Formula; Symmetry; System; Method; Remark; Result; expt.
Mo2AlRh; I4/mmm, No. 139; -; optPBE-vdW; -; formation energy -0.32 eV per atom; -
TiV2C2; Immm, No. 71; -; r²SCAN; -; volume 11.1 Å³ per atom; -
BaAuZn2; R3m, No. 160; -; GGA-PBEsol; -; "resistivity times mean free path, ρλ (mean over directions) 14.59 10⁻¹⁶ Ω m²; resistivity times mean free path, ρλ (in the basal plane) 12.40 10⁻¹⁶ Ω m²; resistivity times mean free path, ρλ (along c) 22.57 10⁻¹⁶ Ω m²; Poisson's ratio (Hill average) 0.345; longitudinal speed of sound in a polycrystal 3.013 km/s; transverse speed of sound in a polycrystal 1.466 km/s"; -
AlZn3; R-3m, No. 166; -3% (0001) biaxial strain; r²SCAN; without LO-TO splitting; highest zone-center phonon frequency 264 cm⁻¹; -
LiAgGa2S4; I-42m, No. 121; -; DD-PBE0+SOC; -; calculated band gap 2.82 eV; -
NaO; Cmce, No. 64; -; r²SCAN; -; volume 12.7 Å³ per atom; NaO (P-62m): volume = 12.40 Å³/atom (diffraction)
YNi2SiP; Fmm2, No. 42; -; BLYP; -; density of states within about 0.4 eV of the Fermi level 0.520 states/eV per atom; -
TiV3; Fm-3m; -; HSE; -; formation energy 0.12 eV per atom; -
ordered AlP0.5Sb0.5; C2/m, No. 12; same cell size and shape as Ga2PSb; r²SCAN; -; "density of states within about 0.2 eV of the Fermi level 0.337 states/eV per atom; mean Fermi velocity 9.348 10⁵ m/s"; -
La2InGa3Al4; Amm2; -0.8% uniaxial strain along [001]; GGA-PBEsol; -; volume 20.8 Å³ per atom; -
La2IrNi; R3m, No. 160; -; r2SCAN+D3(BJ); -; "density 8.056 g/cm³; mean distance to the nearest neighbour 2.729 Å; lattice constant a 4.153 Å; lattice constant c 21.89 Å; mean distance from the La site to its 6 nearest neighbours 3.061 Å"; -
Hf2Ta2CN3; Cmmm, No. 65; -; MACE-MPA-0 (machine-learned potential); -; lowest optical phonon at the zone centre (negative if imaginary) 55.68 cm⁻¹; -